elpasolite Cs2NaYBr6 (Fm-3m) was studied in rSCAN, where its mean electron mass equals 1.32 m_e.

tetragonal Ni5 Ru4 (I4/mmm) (on the lattice of Fe4Ni5) was studied in MACE-MPA-0 (machine-learned potential), where its shear modulus (Hill average) equals 160.1 GPa, its Young's modulus (Hill average) equals 424.1 GPa, its elastic constant C11 equals 600.7 GPa, its elastic constant C12 equals 245.4 GPa, its elastic constant C13 equals 338.7 GPa and its elastic constant C33 equals 599.8 GPa.

tetragonal Ir1 Ni3 Si4 Zr2 (P-4m2) (-0.5% biaxial strain in the (001) plane) was studied in DFT (PBEsol), where its density of states within about 0.2 eV of the Fermi level equals 0.406 states/eV per atom.

Measurements on URh2Si2 (I4/mmm) find an ordered moment of 1.96 μB (for U, at 4.2 K, by neutron diffraction, on a polycrystal). Within hybrid DFT (HSE06), URh2Si2 (I4/mmm) (+1.2% biaxial strain in the (110) plane) is found to have a density of states within about 0.4 eV of the Fermi level of 0.298 states/eV per atom and a largest spin moment on one atom of 2.177 μB.

Within DFT (PBEsol), C15 TiCr2 is found to have an energy of formation of -0.12 eV/atom.

Within DFT (r2SCAN), cubic rubidium cadmium trifluoride (Pm-3m) is found to have a mean electron mass of 0.45 m_e.

Within hybrid DFT (HSE06), trigonal Al1 Ga1 N2 (P3m1) is found to have a calculated band gap of 3.80 eV.

trigonal Al2 Ga2 S1 Se5 (P-3m1) was studied in r²SCAN+D3(BJ), where its density equals 4.827 g/cm³, its mean distance to the nearest neighbour equals 2.496 Å, its lattice constant a equals 3.646 Å and its mean distance from the Al site to its 6 nearest neighbours equals 2.554 Å.